Calculated properties

gallium fluoride [Pnma]
functional: r²SCAN
energy spacing of the two uppermost valence bands: 0.00 eV

Cm(OH)3 [P63/m]
functional: r²SCAN
in-plane (ab) hole effective mass: 16 m_e
hole eff. mass (c direction): 5.4 m_e

LiScPaS4 [Imma]
functional: r²SCAN
Sc quadrupolar coupling constant C_Q (absolute value): 2.20 MHz
maximum scandium nuclear quadrupole resonance (NQR) frequency: 0.471 MHz

HoCd [Pm-3m]
functional: r²SCAN
V/N: 25.4 Å^3/atom

Zr3InS [Cmcm]
functional: r²SCAN
formation energy per atom: -0.96 eV/atom

CeMnI6 [P-31m]
functional: r2SCAN+U+rVV10
magnetic moment on the cerium atom: 0.12 μB
magnetic moment on the manganese atom: 4.60 μB

La2Sc2Ge2C [I4/mmm]
functional: r²SCAN
avg. Bader vol. (La): 25.0 Å^3
avg. Bader vol. (Sc): 11.0 Å^3
avg. Bader vol. (Ge): 36.5 Å^3
avg. Bader vol. (C): 16.7 Å^3

YbAlAsO [Pmc21]
functional: r²SCAN
DOS effective mass m_d* of the conduction band: 0.81 m_e
CB effective density of states at 300 K: 1.8e+19 per cm³
splitting between the lowest and second-lowest conduction bands: 0.18 eV
hole eff. mass: 10 m_e
hole DOS effective mass: 11 m_e
effective DOS N_v (T = 300 K): 8.7e+20 per cm³

Ti10CoAs5 [I422]
functional: r²SCAN
V_zz at the Co nucleus: 5.49 ×10²¹ V/m²
Co quadrupolar asymmetry parameter η_Q: 0.01
Co quadrupolar coupling constant C_Q (absolute value): 55.8 MHz
maximum cobalt nuclear quadrupole resonance (NQR) frequency: 11.9 MHz

La3ScSb5 [P63/mcm]
functional: r2SCAN+rVV10
average interband ε₂ between 800 and 2500 nm: 12

Ba2Pt6ZnSi [R-3m]
functional: r²SCAN
Zn quadrupolar coupling constant C_Q (absolute value): 30.1 MHz
maximum zinc nuclear quadrupole resonance (NQR) frequency: 9.03 MHz
V_zz at the Si nucleus: 4.78 ×10²¹ V/m²
Si quadrupolar asymmetry parameter η_Q: 0.00

VRu2P [Cmcm], 99Ru Mössbauer effect
functional: r²SCAN
isomer shift at Ru nuclei with respect to a metallic Ru absorber: -0.28 mm/s
electric quadrupole interaction parameter eQV_zz for ruthenium: 0.36 mm/s
V_zz at the Ru nucleus: 4.69 ×10²¹ V/m²
Ru quadrupolar asymmetry parameter η_Q: 0.45

AgNi(O2)2 [P-1]
functional: r2SCAN+U
maximum spin moment within an atomic sphere: 1.62 μB

HfNb5C4 [C2/m]
functional: r²SCAN
calculated band-gap energy: 0.00 eV

NaLaNiWO6 [P21/m]
functional: r2SCAN+U
theoretical density: 6.97 g/cc

C12H9Cl3INO [P-1]
functional: r2SCAN+rVV10
energy spacing of the two uppermost valence bands: 0.17 eV

L12 FePd3
functional: r²SCAN
C11: 249 GPa
C12: 157 GPa
C44: 100 GPa
experiment: C11 = 206 GPa (L12 ordered (Cu3Au type), 80 K), C44 = 90 GPa (L12 ordered (Cu3Au type), 80 K)

Zr5AlPb3 [P63/mcm]
functional: r²SCAN
imaginary part of the interband dielectric function at 3 eV: 14
imaginary part of the interband dielectric function at 5 eV: 13

CaIr2GaP [P4/nmm]
functional: r²SCAN
number of 3p electrons per phosphorus atom in filled states: 3.6
centroid of the occupied P 3p PDOS (E_F = 0): -5.87 eV

La3Ga4Ge4 [Immm]
functional: r²SCAN
V/N: 22.6 Å^3/atom

Mg3Pt2Cu [Cmmm]
functional: r²SCAN
V/N: 15.4 Å^3/atom

copper metavanadate [P-1]
functional: HSE
calculated smallest valence-to-conduction band separation at the same k-point: 3.73 eV

CaGaTaO5 [C2/c]
functional: r²SCAN
number of 4s electrons per gallium atom in filled states: 0.4
Ga 4s-band center vs. VBM (occupied states): -5.44 eV
number of 4p electrons per gallium atom in filled states: 0.8
Ga 4p-band center vs. VBM (occupied states): -3.24 eV
number of 5d electrons per tantalum atom in filled states: 2.3
Ta 5d-band center vs. VBM (occupied states): -3.51 eV

Li2CdZnF6 [R3]
functional: r2SCAN+SOC
VB spin splitting: 12 meV
linear-in-k valence-band spin-splitting parameter: 0.11 eV Å
spin-splitting energy ΔE (CB): 0.00 meV